CsSeCN [No. 129] was studied in r2SCAN+rVV10 (remark: without LO-TO splitting), where its top zone-centre optical mode equals 2079 cm⁻¹. Experimentally, CsSeCN (Pnma) has a highest zone-centre phonon of 2057 cm⁻¹ (powder, Raman).
Ca2B6O11 [No. 14] was studied in r2SCAN (remark: without LO-TO splitting), where its top zone-centre optical mode equals 1455 cm⁻¹.
thallium tantalum fluoride (TlTaF6) [No. 148] was studied in r2SCAN (remark: without LO-TO splitting), where its top zone-centre optical mode equals 683 cm⁻¹.
Within r2SCAN+rVV10, LiCaYN2 [P3m1] (remark: without LO-TO splitting) is found to have a top zone-centre optical mode of 563 cm⁻¹.
geikielite (MgTiO3) was studied in HSE06 (remark: without LO-TO splitting), where its top zone-centre optical mode equals 727 cm⁻¹. Experimentally, it has a highest zone-centre phonon of 714 cm⁻¹ (powder, 293 K, Raman spectroscopy).
barium lanthanum sulfide (BaLa2S4) [No. 122] was studied in r2SCAN (remark: without LO-TO splitting), where its top zone-centre optical mode equals 277 cm⁻¹.
Within r2SCAN, rubidium bismuth titanium oxide (RbBiTi2O6) [No. 160] (remark: without LO-TO splitting) is found to have a top zone-centre optical mode of 814 cm⁻¹.
AsTeI [No. 62] was studied in r2SCAN+rVV10 (remark: without LO-TO splitting), where its top zone-centre optical mode equals 220 cm⁻¹.
beta-PbF2 was studied in r2SCAN+rVV10 (remark: without LO-TO splitting), where its top zone-centre optical mode equals 256 cm⁻¹. In experiments on it, the highest zone-centre phonon is 257 cm⁻¹ (300 K, Raman scattering).
potassium fluoride (KF3) [No. 166] was studied in HSE06 (remark: without LO-TO splitting), where its top zone-centre optical mode equals 503 cm⁻¹.
lithium beryllium hydride (Li2BeH4) [No. 31] was studied in r2SCAN (remark: without LO-TO splitting), where its top zone-centre optical mode equals 1737 cm⁻¹.
cesium zinc bromide (Cs2ZnBr4) [No. 62] was studied in r2SCAN+rVV10 (remark: without LO-TO splitting), where its top zone-centre optical mode equals 230 cm⁻¹.
TiOF2 [P4/mmm] was studied in r2SCAN (remark: without LO-TO splitting), where its top zone-centre optical mode equals 460 cm⁻¹.
VCO4 [Cmm2] was studied in r2SCAN+D4 (remark: without LO-TO splitting), where its top zone-centre optical mode equals 1706 cm⁻¹.
wurtzite GaSb was studied in HSE06+D3 (remark: without LO-TO splitting), where its top zone-centre optical mode equals 238 cm⁻¹. Measurements on GaSb (zinc blende, F-43m) find a highest zone-centre phonon of 225.6 cm⁻¹ (Raman scattering).
Within r2SCAN+rVV10, thallium tin sulfide (Tl2SnS3) [No. 12] (remark: without LO-TO splitting) is found to have a top zone-centre optical mode of 371 cm⁻¹.
Within r2SCAN, lithium arsenide (LiAs) [No. 14] (remark: without LO-TO splitting) is found to have a top zone-centre optical mode of 364 cm⁻¹.
SrSiTeO6 [P312] was studied in r2SCAN (remark: without LO-TO splitting), where its top zone-centre optical mode equals 754 cm⁻¹.
Within r2SCAN+rVV10, NbO2F [P4/mmm] (remark: without LO-TO splitting) is found to have a top zone-centre optical mode of 477 cm⁻¹.
Within r2SCAN, sodium gold fluoride (NaAuF4) [No. 140] (remark: without LO-TO splitting) is found to have a top zone-centre optical mode of 580 cm⁻¹.
K2SnF6 [P42/mnm] was studied in r2SCAN (remark: without LO-TO splitting), where its top zone-centre optical mode equals 585 cm⁻¹.
lithium scandium selenide (LiScSe2) [No. 156] was studied in r2SCAN (remark: without LO-TO splitting), where its top zone-centre optical mode equals 377 cm⁻¹.
NaBaCoH6 [P63mc] was studied in r2SCAN (remark: without LO-TO splitting), where its top zone-centre optical mode equals 1840 cm⁻¹.
Within r2SCAN+rVV10, thallium sulfide (Tl2S) [No. 157] (remark: without LO-TO splitting) is found to have a top zone-centre optical mode of 178 cm⁻¹.